Computed values

vdW-DF-cx run on Co₆FePt₇ [P4/mmm], pressure: 10 GPa finished: magnetization M = 1.17 Bohr magnetons per atom
LDA (VWN) run on Ni2Cu [I4/mmm] finished: magnetization M = 0.30 Bohr magnetons per atom
PBE run on LiFeTiO4 [C2] finished: magnetization M = 0.00 Bohr magnetons per atom; vs observed: LiFeTiO4 (spinel, Fd-3m): saturation moment per atom = 0.011 μB (not the sample quenched from 1000 C)
r2SCAN+rVV10 run on MnFeTe2 [P-3m1], +0.5% biaxial strain in the (0001) plane finished: magnetization M = 1.26 Bohr magnetons per atom
PBEsol run on Ba2FeNbO6 [P4/mmm], P4/mmm order with 67% unlike pairs finished: magnetization M = 0.43 Bohr magnetons per atom
PW91 run on Cl₄MnNi [Cmmm] finished: magnetization M = 0.50 Bohr magnetons per atom
PBEsol run on FeO₃SeTi₂ [Cm] finished: magnetization M = 0.28 Bohr magnetons per atom
LDA run on shandite-type Co₃S₂Sn₂, -1% (112̄0) biaxial strain finished: magnetization M = 0.10 Bohr magnetons per atom; vs observed: unstrained Co3S2Sn2 (R-3m): saturation moment per atom = 0.1286 μB (single crystal, 2 K, SQUID magnetometry)
PBEsol run on CoFeO₃ [R3̄] finished: magnetization M = 0.69 Bohr magnetons per atom
r2SCAN+rVV10 run on Co₃NiPbSi [P3m1], -1.5% axial strain along [0001] at fixed cross-section finished: magnetization M = 0.60 Bohr magnetons per atom
PBE run on calcite-type CFeO₃, +0.8% (0001) biaxial strain finished: magnetization M = 0.80 Bohr magnetons per atom
PBE run on FeGa₂Li₃S₆, ultrathin sheet (remark: not the ground state) finished: magnetization M = 0.42 Bohr magnetons per atom
LDA run on Co₄Nb₃Ti [P4/mmm], +2% (001) biaxial strain finished: magnetization M = 0.00 Bohr magnetons per atom
PBE+D3(BJ) run on Mo₃S₄Se₄V [P3m1], -0.5% (0001) biaxial strain finished: magnetization M = 0.07 Bohr magnetons per atom
PBE+SOC run on MnAl [Pm-3m] finished: magnetization M = 0.92 Bohr magnetons per atom
PBE+U run on AgNiO₇P₂ [Cc] finished: magnetization M = 0.09 Bohr magnetons per atom
PBEsol run on Al₁₂CrMoTi₂ [P4/mmm], +2.25% axial strain in the [100] direction finished: magnetization M = 0.10 Bohr magnetons per atom
r2SCAN run on Bi₂Mn₃Zr₃ [R32], ferromagnetic finished: magnetization M = 0.96 Bohr magnetons per atom
r2SCAN+rVV10 run on Fe3Ni [Pm-3m], on the lattice of Fe3Pt (remark: doubtful) finished: magnetization M = 2.31 Bohr magnetons per atom
PBE run on Fe3Ag3Ga2 [Pmmm], +2.25% shear strain between [010] and [001] finished: magnetization M = 0.90 Bohr magnetons per atom
PW91 run on FeCo [Pm-3m], on the lattice of TiCo finished: magnetization M = 2.34 Bohr magnetons per atom; vs observed: unstrained Fe0.5Co0.5 (Pm-3m): saturation moment per atom = 2.42 μB (magnetization)
PBEsol run on CoFe₃Ni₅Pt₃ [Pmm2], +3% biaxial strain parallel to (001), zero out-of-plane strain finished: magnetization M = 1.24 Bohr magnetons per atom
PBEsol run on C14 Laves phase Fe₂Ti finished: magnetization M = 0.30 Bohr magnetons per atom
PBE run on Cr₃HfN₄ [Pm3̄m] (remark: not the ground state) finished: magnetization M = 1.06 Bohr magnetons per atom
PBEsol run on CdTm [Pm3̄m], constrained to the TmZn lattice finished: magnetization M = 0.64 Bohr magnetons per atom
revPBE run on Ag₃Co₃Sn₂ [P4mm] finished: magnetization M = 0.50 Bohr magnetons per atom
PBE run on MnSe [Fm3̄m] (remark: not the ground state) finished: magnetization M = 2.27 Bohr magnetons per atom
LDA run on B₂CoNi₃ [Fmm2], +0.75% (001) biaxial strain finished: magnetization M = 0.11 Bohr magnetons per atom
PBEsol run on Cr₂MnO₄ [Fd3̄m] finished: magnetization M = 0.14 Bohr magnetons per atom; vs observed: saturation moment per atom = 0.1714 μB (net low-temperature moment based on neutron diffraction)
PBE run on GdN [Fm3̄m], +1% (110) biaxial strain finished: magnetization M = 3.50 Bohr magnetons per atom; vs observed: unstrained GdN (Fm-3m): saturation moment per atom = 3.3 μB (0 K)
PBEsol run on CoMnNi₂ [Pmmm], +1.5% (010) biaxial strain finished: magnetization M = 0.00 Bohr magnetons per atom
LAK run on Al₂CoNi [P4/mmm], -2.4% (110) biaxial strain finished: magnetization M = 0.31 Bohr magnetons per atom